Simulation summary

With DFT-r2SCAN, we obtain for Ca2Pd3Al (space group R-3m) a heat of formation of -0.82 eV/atom.
Calculations on Ni24Ge8N (space group P4/mmm) (spin polarization neglected) with DFT-r2SCAN yield a heat of formation of -0.15 eV/atom.
Calculations on a (100)-oriented ordered Mg0.5Zn0.5S surface (space group P-4m2) with HSE06, as a correction to r2SCAN+rVV10 (remark: from the mean of two faces 0.7 eV apart) yield a HSE06 ionization potential of 6.98 eV and an electron affinity χ calculated with HSE06 of 3.12 eV.
Calculations on Ti3Cu2 (space group I4/mmm) with revTPSS yield a heat of formation of -0.07 eV/atom.
Calculations on the (100) surface of LaSbO4 (space group P21/c) with r2SCAN+rVV10 yield an ionization energy of 6.05 eV.
Calculations on Zn3Mo2O9 (space group P2_1/m) with DFT-PBEsol yield an average volume per atom of 14.7 Å^3/atom. When Zn3Mo2O9 (P21/m) is measured, the volume is 14.68 Å³/atom (diffraction).
Calculations on a (110)-oriented Li2PdBr4 surface (space group Cmce) with r2SCAN+rVV10 yield an E_surf of 0.33 J m-2.
With DFT-r2SCAN, we obtain for HfAgGa2 (space group P4/mmm) a net magnetization of 0.00 Bohr magnetons per atom.